Calculated properties

[r2SCAN+D3(BJ)] GeSiC₂ (P-6m2), +0.5% uniaxial strain along [11-20] (remark: without LO-TO splitting): highest phonon wavenumber at q = 0 (without LO–TO splitting) = 934 cm⁻¹
[PET-OMAD-S (machine-learned potential)] Hf3TiCN3 (Pm-3m) (remark: without LO-TO splitting): highest phonon wavenumber at q = 0 (without LO–TO splitting) = 615 cm⁻¹
[PET-OMat-S (machine-learned potential)] ZnPdHfSi₂ (I-4m2) (remark: without LO-TO splitting): highest phonon wavenumber at q = 0 (without LO–TO splitting) = 533 cm⁻¹
[PET-OMAD-S (machine-learned potential)] ZrTa2AlC2 (P63/mmc) (remark: without LO-TO splitting): highest phonon wavenumber at q = 0 (without LO–TO splitting) = 614 cm⁻¹
[hybrid DFT (HSE06)] CaK₂H₃F (Immm), +1% biaxial strain in the (001) plane, other dimensions held (remark: without LO-TO splitting): highest phonon wavenumber at q = 0 (without LO–TO splitting) = 1201 cm⁻¹
[DFT (r2SCAN)] bismuth tantalate (I4₁/a) (remark: without LO-TO splitting): highest phonon wavenumber at q = 0 (without LO–TO splitting) = 808 cm⁻¹
[DFT (r2SCAN)] cubic AlPt₃, -2.25% uniaxial strain along [111] (remark: without LO-TO splitting): highest phonon wavenumber at q = 0 (without LO–TO splitting) = 230 cm⁻¹
[hybrid DFT (HSE06)] MgBaOPo (P6₃mc), +3% biaxial strain in the (0001) plane (remark: without LO-TO splitting): highest phonon wavenumber at q = 0 (without LO–TO splitting) = 636 cm⁻¹
[DFT (r2SCAN)] Ga₄InSb₅ (R3m), at 6 GPa (remark: without LO-TO splitting): highest phonon wavenumber at q = 0 (without LO–TO splitting) = 247 cm⁻¹
[GFN1-xTB (tight binding)] B₂NP (P3m1), +3% biaxial strain in the (10-10) plane, other dimensions held (remark: without LO-TO splitting): highest phonon wavenumber at q = 0 (without LO–TO splitting) = 883 cm⁻¹
[HSEsol] LiNiRhSc (F-43m) (remark: without LO-TO splitting): highest phonon wavenumber at q = 0 (without LO–TO splitting) = 425 cm⁻¹
[hybrid DFT (HSE06)] AgTi₂ (I4/mmm), -2% uniaxial strain along [100] (remark: without LO-TO splitting): highest phonon wavenumber at q = 0 (without LO–TO splitting) = 312 cm⁻¹
[DFT-PBEsol] Cd₅S₂Te₃ (Imm2) (remark: without LO-TO splitting): highest phonon wavenumber at q = 0 (without LO–TO splitting) = 264 cm⁻¹
[DFT (r2SCAN)] NaInSe2 (I-42d), on the lattice of NaGaSe2 (remark: without LO-TO splitting): highest phonon wavenumber at q = 0 (without LO–TO splitting) = 258 cm⁻¹
[hybrid DFT (HSE06)] AlGa₂InAs₄ (Pmm2), +0.8% biaxial strain in the (100) plane (remark: without LO-TO splitting): highest phonon wavenumber at q = 0 (without LO–TO splitting) = 372 cm⁻¹
[DFT-PBEsol] Ba3LaN4 (I4/mmm) (remark: without LO-TO splitting): highest phonon wavenumber at q = 0 (without LO–TO splitting) = 398 cm⁻¹
[rVV10] SnCu₂Cl₆ (R3), +3% biaxial strain in the (0001) plane (remark: without LO-TO splitting): highest phonon wavenumber at q = 0 (without LO–TO splitting) = 256 cm⁻¹
[DFT (r2SCAN)] Ni₃Rh₂ (Immm), -1.5% biaxial strain in the (100) plane, other dimensions held (remark: without LO-TO splitting): highest phonon wavenumber at q = 0 (without LO–TO splitting) = 264 cm⁻¹
[HISS] Ta2Mo5 (I4/mmm) (remark: without LO-TO splitting): highest phonon wavenumber at q = 0 (without LO–TO splitting) = 299 cm⁻¹
[DFT (r2SCAN)] GaCu₄Fe₃ (P4/mmm) (remark: without LO-TO splitting): highest phonon wavenumber at q = 0 (without LO–TO splitting) = 267 cm⁻¹
[LDA+U] infinite-layer NiLaO₂, -0.8% biaxial strain in the (001) plane (remark: doubtful; without LO-TO splitting): highest phonon wavenumber at q = 0 (without LO–TO splitting) = 597 cm⁻¹
[BEEF-vdW] AuKSe₂ (P4/mbm), -2% biaxial strain in the (100) plane (remark: without LO-TO splitting): highest phonon wavenumber at q = 0 (without LO–TO splitting) = 212 cm⁻¹ [expt.: unstrained AuKSe2 (P4/mbm): highest zone-centre phonon 231 cm⁻¹ (far-infrared absorption)]
[DFT (r2SCAN)] Ga₅InAs₃Sb₃ (P3m1), +2.4% biaxial strain in the (0001) plane, other dimensions held (remark: without LO-TO splitting): highest phonon wavenumber at q = 0 (without LO–TO splitting) = 243 cm⁻¹
[DFT-PBEsol] HfSi₂C₃ (P3m1) (remark: without LO-TO splitting): highest phonon wavenumber at q = 0 (without LO–TO splitting) = 842 cm⁻¹